Volume: calculated and measured

C6H2NF5 (Cc)
- calculated, r²SCAN+rVV10: 10.2 Å³/atom
- measured: 10.79 Å³/atom (100 K, diffraction)

C4H8Br2CuN2O4 (C2/c)
- calculated, r²SCAN+rVV10: 11.04 Å³/atom
- measured: 11.31 Å³/atom (150 K, diffraction)

PbCoHBP2O9 (P-1)
- calculated, r²SCAN+U: 11.33 Å³/atom
- measured: 11.18 Å³/atom (293 K, diffraction)

InFeO3 (P63/mmc)
- calculated, PBEsol: 11.18 Å³/atom
- calculated, PET-OMat-S (machine-learned potential): 12.3 Å³/atom
- calculated, LDA: 10.83 Å³/atom
- measured: 11.67 Å³/atom (296 K, diffraction)

Sn6SiO8 (P63mc)
- calculated, PBE: 19.09 Å³/atom
- calculated, PBEsol: 17.95 Å³/atom
- calculated, HSE06: 18.46 Å³/atom
- calculated, HSEsol: 17.71 Å³/atom
- calculated, r2SCAN: 18.33 Å³/atom
- measured: 18.77 Å³/atom (diffraction)

C6H16Cl4N2O4Pd (P-1)
- calculated, r²SCAN+rVV10: 10.91 Å³/atom
- measured: 11.65 Å³/atom (296 K, diffraction)

ZrSiSe (P4/nmm)
- calculated, MACE-MPA-0+D3(BJ) (machine-learned potential): 17.81 Å³/atom
- calculated, SCAN+rVV10: 18.74 Å³/atom
- calculated, PBEsol: 17.98 Å³/atom
- calculated, LDA: 17.6 Å³/atom
- calculated, r2SCAN: 18.79 Å³/atom
- measured: 18.30 Å³/atom (diffraction)

α-SrSiO3 (C2/c)
- calculated, PBE0: 14.95 Å³/atom
- calculated, r2SCAN: 14.9 Å³/atom
- calculated, LDA: 14.2 Å³/atom
- calculated, PBE: 15.34 Å³/atom
- calculated, HSE06: 14.97 Å³/atom
- measured: 14.87 Å³/atom (293 K, diffraction)
- measured: 14.92 Å³/atom (293 K, diffraction)

cubic CsSnCl3 (Pm-3m)
- calculated, r²SCAN+D4: 34.09 Å³/atom
- calculated, HSE06: 35.11 Å³/atom
- calculated, PBE: 35.7 Å³/atom
- calculated, BEEF-vdW: 36.77 Å³/atom
- calculated, rVV10: 34.67 Å³/atom
- measured: 33.35 Å³/atom (diffraction)

C9H10AgNO3 (P21)
- calculated, r²SCAN+rVV10: 9.41 Å³/atom
- measured: 9.87 Å³/atom (296 K, diffraction)

Sc2Ni2Sn (P4/mbm)
- calculated, PET-MAD-S 1.6 (machine-learned potential): 16.82 Å³/atom
- calculated, PET-OMat-S (machine-learned potential): 17.08 Å³/atom
- calculated, LDA: 15.85 Å³/atom
- calculated, MACE-MPA-0 (machine-learned potential): 17.13 Å³/atom
- calculated, r2SCAN: 16.82 Å³/atom
- measured: 17.00 Å³/atom (diffraction)

FeSO3 (R-3)
- calculated, r²SCAN+U: 12.31 Å³/atom
- measured: 12.26 Å³/atom (diffraction)